crystal; symmetry; system; functional; remark; result; experiment
Al2As2GaP; Imm2; -; DFT-PBE; -; atomic volume 22.6 Å^3/atom; -
α-ClCs; Pm-3m; +1% biaxial strain in the (001) plane; GW (G0W0 from PBE); -; calculated min. direct gap 7.379 eV; unstrained ClCs (Pm-3m): band gap = 8.0 eV
C5Nb2Zr3; I4/mmm; at 20 GPa; DFT-PBE; -; "lattice parameter a 3.193 Å; c-axis lattice parameter 22.49 Å; mass per unit volume 7.527 g/cm³; average nearest-neighbor distance 2.224 Å; min. C–1NN distance 2.197 Å; longest C bond length in the first coordination shell 2.323 Å"; -
Al2Au2BaK; Cm; -; PBEsol+U; -; density of states N(E) averaged over approximately EF ± 0.2 eV 0.407 states/eV per atom; -
TaRu3; Pm-3m; -; DFT-PBEsol; -; "density of states N(E) averaged over approximately EF ± 0.2 eV 1.095 states/eV per atom; average band velocity magnitude at EF 4.921 10⁵ m/s"; -
HfO6SnSr2; P4/mmm; at 6 GPa; DFT (LDA); -; relative change in volume ΔV/V0 -3.030 %; -
Co9Mo; P-6m2; +1.6% biaxial strain in the (0001) plane; EAM (force field); -; atomic volume 12.0 Å^3/atom; -
orthorhombic PtSi; -; -0.8% uniaxial strain along [001]; DFT-PBE; -; atomic volume 15.3 Å^3/atom; unstrained PtSi (Pnma): volume = 14.95 Å³/atom (diffraction)
NiCu2Sn; P-6m2; -; DFT-PBEsol; -; E_form 0.30 eV/atom; NiCu2Sn (alloy, Fm-3m): formation enthalpy = -56.39 kJ/mol, or -0.1461 eV/atom (298 K, tin solution drop calorimetry)
ordered Ge0.25Si0.75; R3; -; HSE06@PBE; -; calculated energy gap 0.95 eV; -
NW; P6_3/mmc; +2.25% uniaxial strain along [1-100], other dimensions held; SevenNet-0 (machine-learned potential); -; "strain energy per atom 8.733 meV per atom; σ (uniaxial, tension positive) 11.74 GPa"; -
O3SrTi; Imma; -; MACE-MPA-0 (machine-learned potential); -; E_form -3.30 eV/atom; O3SrTi (Pm-3m): formation enthalpy = -400.9 kcal/mol, or -3.477 eV/atom (298 K)
CsInO2; P6_3/mmc; at 8 GPa; DFT (LDA); -; atomic volume 15.1 Å^3/atom; -
TaPO; C2/m; -; DFT-PBE; doubtful: it includes the strain energy of another functional's geometry; E_form -1.34 eV/atom; -
ordered Ta0.5Nb0.5P; P3m1; -; LAK; doubtful; density of states N(E) averaged over approximately EF ± 0.2 eV 0.435 states/eV per atom; -
AuInNi; P6_3/mmc; -; DFT-PBE; -; density of states N(E) averaged over approximately EF ± 0.2 eV 0.438 states/eV per atom; -